Computed values

Experimentally, Ni3Te2 (P21/m) has a volume of 17.41 Å³/atom (diffraction). When Ni₃Te₂ (Cmcm) is calculated with PET-OMat-S (machine-learned potential), the volume is 16.6 Å³ per atom.

When CsCl-type LaCd (Pm3̄m) is calculated with PBEsol, the elastic constant C44 is 36.65 GPa, the Poisson's ratio (Hill average) is 0.335, the longitudinal speed of sound in a polycrystal is 3.220 km/s, the transverse speed of sound in a polycrystal is 1.605 km/s and the elastic Debye temperature is 174.8 K.

We ran r2SCAN on Ni₇Mo (P6̄m2) (ε_biax = +1% in the (0001) plane) and found that its theoretical band gap is 0.00 eV.

When Co2ScO6 (P-31m) is calculated with HSE06, the net magnetic moment is 0.33 μB per atom.

When platinum disulfide (PtS₂) (R3̄m) (at p = 4 GPa) is calculated with HSE06+D3, the theoretical smallest direct gap is 2.035 eV.

We ran HSE06 on Al₂Ga₄AsSb₅ (C2) and found that its lattice constant a is 13.56 Å, its lattice constant b is 6.067 Å, its lattice constant c is 8.585 Å, its density is 5.038 g/cm³, its mean distance to the nearest neighbour is 2.578 Å and its β of the conventional cell is 108.5 °.

We ran HSE06 on Ti₂Se (P6₃/mmc) and found that its bulk modulus is 128 GPa.

When PbAs (C2/m) is calculated with vdW-DF-cx (remark: doubtful: it includes the strain energy of another functional's geometry), the formation energy is 0.09 eV per atom.